Simulation summary

1. monoclinic SbSeO (space group C2), two-dimensional structure, number of layers: 2: rVV10 average nearest-neighbor distance ⟨d_NN⟩ 2.159 angstrom, thickness excluding van der Waals radii 6.288 angstrom, avg. interlayer spacing 4.376 angstrom
2. monoclinic InGa4As5 (indium gallium arsenide) (space group Cm), (010) face, 4.1 Å slab: r2SCAN+D3(BJ) calculated band-gap energy 1.86 eV [expt.: Ga0.8In0.2As (alloy, F-43m): band gap = 1.13 eV (film, 300 K, direct, epitaxial single crystal on (100) GaAs, n = 1e17 to 1e18 cm-3, electroreflectance)]
3. tetragonal CaCuO2 (calcium copper oxide) (space group P4/mmm), N substitutional on O (N_{O}), site fraction 1/16: SevenNet-0 (machine-learned potential) substitution energy 3.81 eV
4. orthorhombic Ca2MgO3 (calcium magnesium oxide) (space group Immm), (001) face, 9.8 Å slab: DFT-HSE06 conduction band minimum below the vacuum level 1.00 eV
5. orthorhombic ZnBaOS (space group Pca2_1), (110) face, 10.2 Å slab: WC calculated smallest valence-to-conduction band gap at the same k-point 2.154 eV
6. HfTi2Al2 (space group P4/mbm), (100) surface, 3.7 Å film: mBEEF calculated band-gap energy 0.00 eV
7. monoclinic intermetallic Y4Ir2Pd (space group C2/m): DFT-PBEsol calculated band-gap energy 0.00 eV
8. tetragonal intermetallic AgCu3 (space group P4/mmm), neutral Ag vacancy defect (v_{Ag}), 32-site supercell: DFT-PBEsol electronic density of states near the Fermi level (within about 0.4 eV) 0.299 states/eV per atom
9. orthorhombic Cu2Ba2S3O (space group Fmmm): DFT-PBEsol cell volume per atom 21.4 Å^3/atom
10. tetragonal CuCs2BrCl6 (space group I4/mmm): DFT (LDA) calculated smallest valence-to-conduction band gap at the same k-point 0.489 eV
11. monoclinic Sn2Si6C7Ge (space group Cm), neutral antisite Ge on the Sn sublattice (Ge_{Sn}) (site 1 of 2), vs. pure elements, 32 atoms/cell: PET-OMAD-S (machine-learned potential) ΔE_f -1.05 eV
12. ScPd7Ge2, (100) film, about 8 Å thick (on the ordered crystal's own axes), with Cu for the outermost Pd: DFT-r2SCAN (remark: doubtful: the cells may differ in a second way, such as a distortion that only some of them made, so their differences needn't come from the stated change) electronic density of states near the Fermi level (within about 0.2 eV) 0.413 states/eV per atom
13. tetragonal intermetallic Ca2Pt4GaSn3 (space group P-4m2), neutral Ca vacancy defect (v_{Ca}), vs. pure elements, 30 atoms/cell: DFT-r2SCAN ΔE_f 3.32 eV
14. tetragonal CuHfP2 (copper hafnium phosphide) (space group P4/nmm), (101) face, 9.9 Å slab: DFT-r2SCAN electronic density of states near the Fermi level (within about 0.2 eV) 0.400 states/eV per atom
15. ullmannite-type IrSbS: DFT-PBEsol cell volume per atom 18.2 Å^3/atom [expt.: IrSbS (Pca21): volume = 18.23 Å³/atom (diffraction)]
16. La3Pd6Zn2Al (space group P-3m1), (10-10) surface, 14.7 Å film: DFT-r2SCAN average nearest-neighbor distance ⟨d_NN⟩ 2.611 angstrom, height difference between the highest and lowest nuclei in the film 13.41 angstrom, min. internuclear distance 2.393 angstrom
17. Rb2ZrCl4Br2 (space group C2/m), (010) surface, 3.6 Å film: DFT (LDA) (remark: doubtful: it includes the strain energy of another functional's geometry) surface energy σ 0.15 J m⁻²
18. MgIn2As2 (space group P63/mmc): PET-OMat-S (machine-learned potential) (remark: without LO-TO splitting) highest Γ-point phonon frequency 208 cm^-1
19. monoclinic Mn2Ta2O7 (manganese tantalum oxide) (space group C2/m): r2SCAN+rVV10 (remark: not the ground state) calculated band-gap energy 2.53 eV
20. monoclinic CoPtGe2 (cobalt platinum germanide) (space group P2_1/m), Ru substitutional on Co (Ru_{Co}), site fraction 1/8: SevenNet-l3i5 (machine-learned potential) substitution energy 0.00 eV
21. monoclinic ZnMoF6 (zinc molybdenum fluoride) (space group C2/m), two-dimensional structure, number of layers: 2: r2SCAN+rVV10 conduction band minimum below the vacuum level 6.05 eV
22. perovskite CrInO3, (001) face, 7.7 Å slab: DFT-r2SCAN (remark: not the ground state) ionization potential (IP) 5.15 eV
23. tetragonal intermetallic Rh3CuAl2 (space group P4/mmm), neutral Cu vacancy defect (v_{Cu}), 24-site supercell: vdW-DF-cx electronic density of states near the Fermi level (within about 0.4 eV) 0.663 states/eV per atom
24. FeCo2PtNi4 (space group Pmmm), neutral Ni vacancy (next to 4 Co, 4 Fe and 4 Ni), 32-atom cell, from the pure elements: DFT-r2SCAN ΔE_f 1.98 eV